{"formula": "GeBiGaS₄", "sg": "I4̄m2", "xc": "PET-OMat-S (machine-learned potential)", "atomic volume [Å³ per atom]": 22}
{"formula": "Y₂Tl₂S₃O", "sg": "Pm", "xc": "GGA-PBEsol", "atomic volume [Å³ per atom]": 24}
{"formula": "Ge₂N₂O", "sg": "Cmc2₁", "experiment": "volume 13.68 Å³/atom (diffraction)", "xc": "LDA", "atomic volume [Å³ per atom]": 13}
{"formula": "Al₃NPAs", "sg": "P3m1", "xc": "GGA-PBE", "atomic volume [Å³ per atom]": 18}
{"formula": "Co₄GeSi₃", "sg": "R3", "case": "8 GPa", "xc": "r²SCAN", "atomic volume [Å³ per atom]": 11}
{"formula": "MgGa2Sb2", "sg": "R-3m", "xc": "GGA-PBE", "atomic volume [Å³ per atom]": 27}
{"formula": "SrCaZrTiO6", "sg": "P-42c", "xc": "LDA", "atomic volume [Å³ per atom]": 12}
{"formula": "ZnGeN₂", "sg": "R3m", "case": "(0001) biaxial strain, ε = -0.8%", "experiment": "unstrained ZnGeN2 (Pna21): volume 11.40 Å³/atom (diffraction)", "xc": "PET-MAD-S 1.6 (machine-learned potential)", "atomic volume [Å³ per atom]": 11}
{"formula": "Fe3PdNi2", "sg": "C2/m", "case": "+1% biaxial strain in the (001) plane", "xc": "GGA-PBEsol", "atomic volume [Å³ per atom]": 12}
{"formula": "mawbyite (H₂PbFe₂As₂O₁₀)", "experiment": "volume 11.50 Å³/atom (diffraction)", "xc": "PET-OMat-S (machine-learned potential)", "atomic volume [Å³ per atom]": 12}
{"formula": "InSbNAs", "sg": "P3m1", "xc": "GGA-PBEsol", "atomic volume [Å³ per atom]": 22}
{"formula": "SnGeSe₄", "sg": "P2₁/c", "case": "under uniaxial strain of -0.8% in the [010] direction", "xc": "LDA", "atomic volume [Å³ per atom]": 25}
{"formula": "MgHfTa2O8", "sg": "C2", "case": "+1% uniaxial strain along [001]", "xc": "GGA-PBE", "atomic volume [Å³ per atom]": 11}
{"formula": "SrTi2ZrO6", "sg": "P4/mmm", "case": "at 8 GPa", "xc": "MACE-MPA-0 (machine-learned potential)", "atomic volume [Å³ per atom]": 11}
{"formula": "Mg3S2Se", "sg": "P3m1", "xc": "r²SCAN", "atomic volume [Å³ per atom]": 24}
{"formula": "anti-K2NiF4-type Ca₄As₂O", "xc": "GGA-PBEsol", "atomic volume [Å³ per atom]": 22}
{"formula": "YTaBr7Cl", "sg": "P1", "xc": "optB88-vdW", "atomic volume [Å³ per atom]": 32}
{"formula": "ZrHfMg₂O₆", "sg": "P4/mmm", "xc": "GGA-PBEsol", "atomic volume [Å³ per atom]": 13}
{"formula": "Sb₄Se₃Te₃", "sg": "Pm", "xc": "PBE+D3(BJ)", "atomic volume [Å³ per atom]": 29}
{"formula": "KTlI2", "sg": "P-3m1", "xc": "r²SCAN", "atomic volume [Å³ per atom]": 44}
{"formula": "B20 RuGe", "sg": "P213", "case": "at 6 GPa", "xc": "GGA-PBEsol", "atomic volume [Å³ per atom]": 14}
{"formula": "hexagonal TiBaO₃", "case": "under uniaxial strain of -1% in the [0001] direction", "experiment": "unstrained TiBaO3 (P63/mmc): volume 13.21 Å³/atom (296 K, diffraction)", "xc": "GGA-PBE", "atomic volume [Å³ per atom]": 13}
{"formula": "PbGeP₂", "sg": "P3m1", "xc": "PBE+D3(BJ)", "atomic volume [Å³ per atom]": 27}
{"formula": "PbSi₅N₈", "sg": "R3̄m", "xc": "GFN1-xTB (tight binding)", "atomic volume [Å³ per atom]": 10}